formula	space group	system	method	remark	result	experiment
HfZr6CN6	Cm	-1.5% biaxial strain in the (100) plane	DFT-LDA	-	density of states within about 0.4 eV of the Fermi level 0.290 states/eV per atom; mean in-plane stress, positive in tension -9.786 GPa	-
Au1 O7 P2 Sb1	No. 5	-	r2SCAN meta-GGA	doubtful: it includes the strain energy of another functional's geometry	formation energy -1.72 eV/atom	-
WSi2	P6/mmm	-	MACE-MPA-0 (machine-learned potential)	-	formation energy 0.30 eV/atom	WSi2 (tetragonal, I4/mmm): formation enthalpy = -92.9 kJ/mol
Al3 Ga2 In1 P6	No. 6	-	HSE06@PBE	-	calculated smallest direct gap 2.204 eV	-
O2 Pb1 Sn1 Sr6	No. 123	-1% [100] uniaxial strain	DFT-LDA	-	lattice constant c 10.11 Å; density 5.749 g/cm³; mean distance to the nearest neighbour 2.720 Å; shortest distance from O to its first shell of neighbours 2.498 Å; longest distance from O to its first shell of neighbours 2.531 Å; mean transverse strain 0.205 %	-
HgZnS2	Cm	+0.8% biaxial strain in the (001) plane	GLLB-SC	-	mean electron effective mass 0.12 m_e	-
Ag8 O6 V1	No. 185	-	PBE+U	-	lattice constant a 5.600 Å; lattice constant c 17.35 Å	-
Li1 N1 Sr1	No. 131	-	DFT (PBEsol)	-	elastic constant C33 115.3 GPa; elastic constant C44 26.56 GPa; Poisson's ratio (Hill average) 0.280; longitudinal speed of sound in a polycrystal 5.443 km/s; transverse speed of sound in a polycrystal 3.010 km/s; elastic Debye temperature 382.3 K	-
tungsten (W)	No. 229	-	r2SCAN meta-GGA	-	density of states within about 0.2 eV of the Fermi level 0.403 states/eV per atom; mean Fermi velocity 8.714 10⁵ m/s; shear modulus (Hill average) 159.6 GPa; Young's modulus (Hill average) 412.6 GPa; elastic constant C11 572.3 GPa; elastic constant C12 209.9 GPa	shear modulus = 160 GPa (298 K, annealed), Young's modulus = 390 GPa (fiber), C11 = 501 GPa (cubic, single crystal, 293 K), C12 = 204 GPa (single crystal, 300 K)
C1 Cs1 N1 S1	No. 62	strained +3.6% in shear between [010] and [001]	PBEsol+D3(BJ)	doubtful	hole mass (harmonic mean over directions) 2.708 m_e	-
In3 Li2 Pb1 Sn2	No. 47	+0.75% biaxial strain parallel to (001)	PET-MAD-S 1.6 (machine-learned potential)	-	energy relative to the unstrained cell 0.521 meV/atom; mean in-plane stress, positive in tension 0.454 GPa	-
Nb1 Te4 Ti1	No. 187	at 4 gigapascals	rev-vdW-DF2	-	density of states within about 0.2 eV of the Fermi level 0.823 states/eV per atom	-
GaSBr	-	sheet	HSE06 hybrid DFT	-	ionization energy 6.85 eV	-
body-centered cubic magnesium	-	-	DFT (PBEsol)	-	density 1.804 g/cm³; mean distance to the nearest neighbour 3.074 Å; lattice constant a 3.550 Å; mean distance from the Mg site to its 8 nearest neighbours 3.074 Å	Mg (P63/mmc): density = 1.74 g/cm³ (cast)
Ag2 Cr1 Ti2	No. 139	at 7.5 gigapascals	CHGNet 0.3.0 (machine-learned potential)	doubtful: it relaxed to a cell whose proportions differ from the given one's by over 8%	volume 15.8 Å³/atom	-
O6 Pb2 Sn1 Ti1	No. 99	-	PBEsol+U	doubtful: it includes the strain energy of another functional's geometry	energy relative to the P4/mmm structure 8.66 meV/atom	-
Ag1 As1 Sr1	No. 194	-	r2SCAN meta-GGA	-	volume 24.9 Å³/atom	volume = 24.55 Å³/atom (diffraction)
Ni2GeSi	P21	-2.4% biaxial strain in the (001) plane	DFT (PBEsol)	-	lattice constant a 4.476 Å; lattice constant b 4.417 Å; lattice constant c 4.789 Å; density 7.653 g/cm³; mean distance to the nearest neighbour 2.342 Å; shortest distance from Si to its first shell of neighbours 2.317 Å	-
ordered ZnSe₀.₂₅S₀.₇₅	No. 215	-	PET-OMat-S (machine-learned potential)	-	volume 21.0 Å³/atom	-
LiMnO2	Pmmn	+1.5% biaxial strain in the (010) plane	r2SCAN meta-GGA	-	calculated band gap 1.23 eV	-
ordered Mg₀.₅Zn₀.₅O	No. 156	-	SevenNet-0 (machine-learned potential)	-	volume 12.3 Å³/atom	-
Mo1 S1 Te1	No. 164	-1.5% biaxial strain parallel to (0001)	PBE+D3(BJ)	-	energy relative to the unstrained cell 6.575 meV/atom; mean in-plane stress, positive in tension -3.353 GPa	-
NbW2Mo3	Cmm2	-1.5% biaxial strain in the (010) plane	r2SCAN meta-GGA	-	volume 15.8 Å³/atom	-
Hf1 N3 V1 Zr1	No. 156	-	AM05	doubtful	density of states within about 0.2 eV of the Fermi level 0.489 states/eV per atom	-